First-principles data

1. CoCu2Ga [P4mm], on the lattice of CoCu2Al: DFT-PBEsol average nearest-neighbour interatomic distance 2.425 Å, mean distance d_avg of the 14 nearest atoms from the Ga site 2.631 Å
2. Si3C2Sn [P3m1], at 8 GPa: rev-vdW-DF2 volume per atom 13.7 Å3/atom
3. LaB12Sn [P4/mmm]: MACE-MPA-0 (machine-learned potential) lowest zone-center optical phonon frequency (negative if imaginary) 27.98 cm⁻¹
4. Cs4CuVF8 [I4/mcm]: PBE+U volume per atom 20.3 Å3/atom
5. InScZnO4 [R3m], +0.8% biaxial strain in the (11-20) plane: DFT-PBEsol volume per atom 12.7 Å3/atom
6. Sb2GaP2As [Cm]: r2SCAN+D3(BJ) (remark: doubtful: it includes the strain energy of another functional's geometry) formation energy from the elements 0.07 eV/atom
7. SnPbSeTe [P4/mmm], +3% uniaxial strain along [001]: DFT-PBEsol mean transverse strain ε_trans -0.155 %
8. GeTiO4 [F-43m]: DFT-PBE volume per atom 23.1 Å3/atom
9. CoPdNi [I4mm]: MACE-MPA-0 (machine-learned potential) volume per atom 12.6 Å3/atom
10. Zn4Te3Se [P-43m]: PET-MAD-S 1.6 (machine-learned potential) formation energy from the elements -0.65 eV/atom
11. hexagonal FeTe [P6_3/mmc], +0.5% uniaxial strain along [0001]: DFT-r2SCAN net magnetization 1.05 μB/atom
12. Y2Sc3N5 [R-3m], -3% biaxial strain in the (0001) plane: DFT-PBE E_strained − E_unstrained 31.64 meV/atom, average in-plane normal stress (+ tensile, − compressive) -13.63 GPa
13. ordered Hf0.5Zr0.5O2 [P4/mmm]: mBJ me* 1.18 m_e
14. SnBiInTe4, two-dimensional (2D) nanosheet, +1.5% biaxial strain in its plane: DFT-PBE me* 0.27 m_e
15. Ta2O5 [Cmmm], +2% uniaxial strain along [010]: DFT-PBE calculated smallest valence-to-conduction band gap at the same k-point 2.920 eV; vs measured: unstrained Ta2O5 (Amm2): band gap = 4.0 eV (powder, diffuse reflectance)
16. YScGaN3 [P3m1], on the lattice of YScInN3: DFT-HSE06 calculated smallest valence-to-conduction band gap at the same k-point 2.995 eV
17. Ta6VC7 [Immm]: DFT-PBEsol calculated energy gap 0.00 eV
18. InB7N8 [Amm2]: rev-vdW-DF2 volume per atom 9.7 Å3/atom
19. SnSe2, two-dimensional (2D) nanosheet, +6% biaxial strain in its plane: optB88-vdW CBM depth below vacuum 5.79 eV
20. alpha-MnSO4, +0.8% uniaxial strain along [010]: SevenNet-0 (machine-learned potential) volume per atom 12.7 Å3/atom; vs measured: unstrained MnSO4 (Cmcm): volume = 12.09 Å³/atom (diffraction)
21. rock-salt InAs [Fm-3m]: PW91 volume per atom 23.8 Å3/atom; vs measured: InAs (F-43m): volume = 27.79 Å³/atom (diffraction)
22. AlInO3 [R-3c]: SevenNet-0 (machine-learned potential) Hill-averaged shear modulus GH 59.76 GPa, VRH-averaged elastic modulus E 160.6 GPa, second-order elastic constant C11 291.9 GPa, second-order elastic constant C12 202.8 GPa, second-order elastic constant C13 83.88 GPa, second-order elastic constant C33 255.2 GPa
23. Pb3Si5 [Amm2], +2.4% shear strain between [001] and [010]: DFT-r2SCAN calculated energy gap 0.00 eV
24. Zr2Mo5CrN8 [P2/m], at 3 GPa: DFT-r2SCAN largest N–ligand distance in the first coordination shell 2.268 Å, volume strain εV -0.915 %